## C15 LaIr2, biaxial ε_∥ = -1.5%, (001) plane
DFT (PBE) results
calculated band gap: 0.00 eV
expt.: unstrained LaIr2 (Fd-3m): band gap = 0 eV (a metal, no gap)

## Ba6ZrSnO2 (P4/mmm), +3% uniaxial strain along [001]
PET-MAD-S 1.6 (machine-learned potential) results
energy relative to the unstrained cell: 3.320 meV/atom
uniaxial stress, positive in tension: 1.032 GPa

## InAl3Sb4 (indium aluminum antimonide) (Amm2), [001] axis strained by +2%, remaining dimensions unchanged
DFT (PBE) results
hole mass (harmonic mean over directions): 0.090 m_e
energy relative to the unstrained cell: 2.703 meV/atom
uniaxial stress, positive in tension: 1.372 GPa

## TaNbC2 (tantalum niobium carbide) (P-6m2), (0001) plane strained biaxially by -2.4%, remaining dimensions unchanged
PW91 results
density of states within about 0.2 eV of the Fermi level: 0.771 states/eV per atom
mean Fermi velocity: 3.563 10⁵ m/s
energy relative to the unstrained cell: 29.77 meV/atom
mean in-plane stress, positive in tension: -17.40 GPa

## rhombohedral WS2, at 1.5 GPa
optB88-vdW results
remark: without LO-TO splitting
highest zone-center phonon: 423 cm-1
expt.: WS2 (P63/mmc): highest zone-centre phonon = 438 cm⁻¹ (at 300 K, by infrared reflectance, on a pressed pellet)

## Zn4SiGe3N8 (P1), -2.4% [010] uniaxial strain
DFT (r2SCAN) results
longest distance from Si to its first shell of neighbours: 1.772 Å
mean transverse strain: 0.595 %

## BaO2 (barium oxide) (Cmmm)
DFT (PBEsol) results
volume: 16.4 Å³/atom
expt.: BaO2 (I4/mmm): volume = 16.33 Å³/atom (diffraction)

## GaS (gallium sulfide), freestanding sheet, in-plane strain: +2.4%, biaxial
DFT (PBE) results
lowest optical phonon at the zone centre (negative if imaginary): 67.65 cm⁻¹

## Rh2CdSn intermetallic (Fm-3m), fixed Rh2CuSn cell
DFT (PBEsol) results
density of states within about 0.2 eV of the Fermi level: 0.550 states/eV per atom
mean Fermi velocity: 4.097 10⁵ m/s

## SbB3N4 (Pmm2)
DFT (LDA) results
formation energy: -0.28 eV/atom

## MnZn4S5 (manganese zinc sulfide) (P3m1), +3% shear deformation between [0001] and [1-100]
DFT (PBE) results
largest spin moment on one atom: 4.198 μB
energy relative to the unstrained cell: 1.343 meV/atom
shear stress: 0.700 GPa

## cubic perovskite BiAlO3, at 4 GPa
DFT (PBEsol) results
lattice constant a: 3.731 Å
density: 9.082 g/cm³
mean distance to the nearest neighbour: 2.020 Å
shortest distance from Bi to its first shell of neighbours: 2.638 Å
longest distance from Bi to its first shell of neighbours: 2.638 Å
change in volume: -1.855 %
expt.: BiAlO3 (perovskite, R3c) at ambient pressure: density = 8.201 g/cm³ (from unit-cell volume)

## Cd4Hg2S5Te (P3m1)
Stillinger-Weber (force field) results
remark: without LO-TO splitting
highest zone-center phonon: 374 cm-1

## cubic ZrO2
DFT (r2SCAN) results
volume: 11.0 Å³/atom
expt.: volume = 11.34 Å³/atom (diffraction)

## MgZn3O4 (magnesium zinc oxide) (I-42m), biaxial ε_∥ = +3%, (001) plane
DFT (LDA) results
calculated smallest direct gap: 1.187 eV
expt.: Mg0.25Zn0.75O (alloy, wurtzite, P63mc): band gap = 3.8 eV (film, 300 K, optical absorption)

## AuZn2Sn2 intermetallic (Ccc2)
PBEsol+D3(BJ) results
density of states within about 0.2 eV of the Fermi level: 0.394 states/eV per atom